Compound & Symmetry & System & Theory & Atomic volume [Å³/atom] & expt. \\
\hline
ZnN & F4̄3m & - & rVV10 & 12.2 & - \\
ThCr2Si2-type LaNi₂As₂ & - & - & DFT (LDA) & 16.4 & - \\
CaMgS2 & Cmcm & - & DFT-HSE06 & 22.3 & - \\
RhGa₃ & Pm3̄m & - & DFT (LDA) & 14.4 & RhGa3 (Cmc21): volume = 15.56 Å³/atom (diffraction) \\
CsLaSe2O8 & P-3m1 & - & DFT-PBEsol & 21.5 & - \\
InAlPAs & Pmm2 & -1.5% uniaxial strain along [001] & r²SCAN+D3(BJ) & 23.8 & - \\
V₄GaGeC₂ & P6̄m2 & - & DFT-PBEsol & 11.6 & - \\
CaMgGe & F-43m & - & TPSS & 25.3 & - \\
PtAl₄Si & P4/mmm & - & DFT-PBEsol & 17.3 & - \\
In5GaN6 & P2/m & - & DFT (LDA) & 11.9 & - \\
AlBAsSb & Pmm2 & - & DFT-r2SCAN & 20.8 & - \\
PdAu4Sn & C2/m & +0.75% biaxial strain in the (010) plane & DFT (LDA) & 17.2 & - \\
ordered Mg₀.₅Cd₀.₂₅Zn₀.₂₅Se & P4̄m2 & - & DFT-PBEsol & 25.6 & - \\
2H-SnS₂ & P3̄m1 & +1.6% uniaxial strain along [11-20] & r²SCAN+D3(BJ) & 23.1 & - \\
VAl & Cm & - & BEEF-vdW & 14.4 & - \\
Ti₃AuN & Pm3̄m & - & DFT-r2SCAN & 14.0 & - \\
ordered Zr₀.₅Ti₀.₅CuSi₂ & P4mm & - & PET-OMAD-S (machine-learned potential) & 14.2 & - \\
TaMo & Cmmm & - & EAM (force field) & 16.6 & - \\
Ge3Si & P3m1 & -2% biaxial strain in the (0001) plane & Tersoff (force field) & 21.3 & - \\
ordered Ga₀.₅Al₀.₅P₀.₅Sb₀.₅ & Pmc2₁ & - & HISS+SOC & 24.1 & - \\
FePt₂Ni & P4/mmm & - & DFT (LDA) & 12.9 & - \\
LiAlGe & F-43m & - & HSE12s & 17.8 & volume = 17.81 Å³/atom (293 K, diffraction) \\
Ti₃TaZn₂ & P3̄m1 & - & WC & 15.6 & - \\
ordered Hg₀.₂₅Mg₀.₇₅Se₀.₇₅Te₀.₂₅ & P3m1 & -1.2% biaxial strain in the (11-20) plane & PET-OMat-S+D3(BJ) (machine-learned potential) & 27.9 & - \\
CaRuPtSi₂ & I4̄m2 & - & HSE12 & 16.7 & - \\
Al₃B₂As₅ & R3m & - & DFT (LDA) & 18.6 & - \\
ordered BiSeI₀.₅Br₀.₅ & Pm & +2.4% uniaxial strain along [001] & r²SCAN+D3(BJ) & 34.2 & - \\
ordered Mg₀.₂₅Cd₀.₇₅O & Cmmm & - & WC & 12.3 & - \\
MgHfIrIn & F-43m & - & DFT-HSE06 & 17.6 & - \\
CuAgCoBr₄ & I4̄ & -1.5% uniaxial strain along [110] & DFT-PBEsol & 26.2 & - \\
LuScB₂O₆ & R3̄ & +1% uniaxial strain along [0001] & DFT-PBEsol & 10.6 & - \\
Ba₂PtAu & Amm2 & at 6 GPa & N12 & 27.5 & - \\